{"compound": "Ag2POF5", "space_group": "Imm2", "method": "r²SCAN", "theoretical band gap [eV]": 2.42}
{"compound": "graphite (C)", "space_group": "P63/mmc", "system": "+2.4% shear strain between [11-20] and [0001]", "measured": "unstrained C (graphite, P63/mmc): band gap = 0.0 eV (0 K)", "method": "rVV10", "theoretical band gap [eV]": 0.00}
{"compound": "Na3Fr2I2Cl3", "space_group": "Cm", "method": "HSE", "theoretical band gap [eV]": 4.52}
{"compound": "calcite calcium carbonate", "space_group": "R-3c", "system": "biaxially strained by +1.5% in the (10-10) plane", "method": "r²SCAN", "theoretical band gap [eV]": 5.68}
{"compound": "ScAl2B2N5", "space_group": "Imm2", "system": "on the lattice of GaAl2B2N5", "method": "r²SCAN", "theoretical band gap [eV]": 2.14}
{"compound": "Zn2CdRbKSe4", "space_group": "Cm", "method": "r²SCAN", "theoretical band gap [eV]": 1.88}
{"compound": "ordered Hg0.5Zn0.5S0.5Se0.5", "space_group": "Cm", "method": "GGA-PBEsol", "theoretical band gap [eV]": 0.17}
{"compound": "rhombohedral germanium(II) telluride", "system": "+0.5% [1-100] uniaxial strain", "measured": "unstrained GeTe (distorted rock salt, R3m): band gap = 0.6 eV", "method": "r²SCAN", "theoretical band gap [eV]": 0.56}
{"compound": "Al3LiY3Ge2", "space_group": "P-62m", "method": "HSE", "theoretical band gap [eV]": 0.00}
{"compound": "Hg2Cd3S2Te3", "space_group": "R3m", "method": "r2SCANh", "theoretical band gap [eV]": 0.17}
{"compound": "hcp nickel", "space_group": "P6_3/mmc", "system": "+3% [1-100]/[11-20] shear strain", "measured": "unstrained Ni (phase not stated): band gap = 0 eV (a metal, no gap)", "method": "LDA (VWN)", "theoretical band gap [eV]": 0.00}
{"compound": "NaMg4Sb3", "space_group": "P4/mmm", "system": "at 2 GPa", "method": "HSE", "theoretical band gap [eV]": 0.57}